Computed values

Formula  Symmetry  System  Method  Volume per atom [Å³ per atom]  lab value
Ge3 Mn3 Ru2  Cmcm  -  PBE  15.6  -
rhombohedral BiFeO<sub>3</sub>  R3c  -  PBE  12.8  volume = 12.46 Å³/atom (298 K, diffraction)
Ge1 Si1  P3m1  at 2 GPa  Tersoff (force field)  20.8  -
C5 Si7  P3m1  -  PET-OMAD-S (machine-learned potential)  11.6  -
C1 Si1  P3m1  -1.5% biaxial strain in the (10-10) plane  GFN1-xTB (tight binding)  11.0  unstrained C1 Si1 (R3m): volume = 10.35 Å³/atom (diffraction)
BaPbZr2O6  Pmm2  +3% biaxial strain in the (001) plane  vdW-DF  16.2  -
O9 Pb3 Sn1 Ti2  Cm  -  MACE-MPA-0 (machine-learned potential)  14.8  -
H1 Li4 N1  I4<sub>1</sub>/a  -  WC  9.8  volume = 9.79 Å³/atom (293 K, diffraction)
Hf1 N2 W1  P-6m2  +1.2% uniaxial strain along [0001]  PBEsol  10.9  -
Se7 Sn8 Te1  C2/m  -  r2SCAN  27.9  -
SiSn  Imm2  -  PBE  27.7  -
Al1 Zr2  I4/mcm  +1% biaxial strain in the (001) plane  SevenNet-l3i5 (machine-learned potential)  21.3  -